Simulation summary

compound  symmetry  functional  average volume per atom [Å³ per atom]  measured
CsCuO  Cmce  r2SCAN+U  24.3  CsCuO (Ama2): volume 25.60 Å³/atom (diffraction)
CdTiMoO₆  P3  r2SCANh  12.0  -
SnWO4  C2/c  r2SCAN+rVV10  14.3  SnWO4 (Pnna): volume 13.65 Å³/atom (diffraction)
lithium disilicate  Aem2  r2SCAN  11.5  Li2Si2O5 (Ccc2): volume 11.23 Å³/atom (293 K, diffraction)
MgNi  P4/mmm  r2SCAN  13.7  -
KHf₂SbS₆  C2/m  r2SCAN+rVV10  27.7  -
KLuMg₆S₈  P-3m1  r2SCAN  23.2  -
BaInO  Pbcm  r2SCAN  23.1  -